DFT results

formula, symmetry, system, experimental value, functional, volume [Å³ per atom]
hcp Al, "P6_3/mmc, No. 194", -, Al (Fm-3m): volume = 16.41 Å³/atom (diffraction), OFR2, 15.9
ZrNbS4, P2/m, -, -, r²SCAN+D3(BJ), 20.8
ZrTiTe4, P2/m, -1% uniaxial strain along [001], -, r²SCAN+D3(BJ), 28.6
CaAl2SnO6, "P-3m1, No. 164", -, -, r²SCAN+D3(BJ), 11.2
Rh2AgCu3, "P4/mmm, No. 123", -, -, PET-OMat-S (machine-learned potential), 13.7
CaScMg4Cu4, "P-1, No. 2", -, -, DFT (PBEsol), 19.5
TiMoN, "I4_1md, No. 109", -, -, r2SCAN meta-GGA, 12.0
Al6BAs7, "R3m, No. 160", +1.5% isotropic strain within the (0001) plane, -, HSE06 hybrid DFT, 22.1
BiS, "C2/m, No. 12", under an applied pressure of 3 GPa, -, BEEF-vdW, 24.8
Y2C3, "I-43d, No. 220", -2% [110] uniaxial strain, -, mBEEF, 14.0
Ti3NbRu2, "P4/mmm, No. 123", -, -, DFT-LDA, 14.6
Cu2MgCl4, "Fmm2, No. 42", -, -, DFT (PBEsol), 21.5